Computed values

| Compound | Symmetry | Case | Theory | Remark | Result | experiment |
|---|---|---|---|---|---|---|
| α-Ca | - | ε_[001] = -2%, uniaxial | MEAM (force field) | - | energy relative to the unstrained cell 0.565 meV/atom; uniaxial stress, positive in tension -0.200 GPa | - |
| NaCu<sub>3</sub>O<sub>2</sub> | R-3m | - | PBEsol | - | lowest optical phonon at the zone centre (negative if imaginary) 66.17 cm⁻¹ | - |
| 4H-Ag | P63/mmc | +1.2% biaxial strain in the (0001) plane | PBEsol | - | lattice constant a 2.906 Å; lattice constant c 9.243 Å; density 10.60 g/cm³; mean distance to the nearest neighbour 2.856 Å; shortest distance from Ag to its first shell of neighbours 2.856 Å; longest distance from Ag to its first shell of neighbours 2.906 Å | unstrained Ag (Fm-3m): density 10.5 g/cm³ (pure); unstrained Ag (P63/mmc): a = 2.886, c = 10 Å (diffraction) |
| NaLiSb2Se4 | Pmm2 | - | PBEsol | doubtful: the gap is so narrow that the bands may be inverted | electron effective mass 0.04 m_e | - |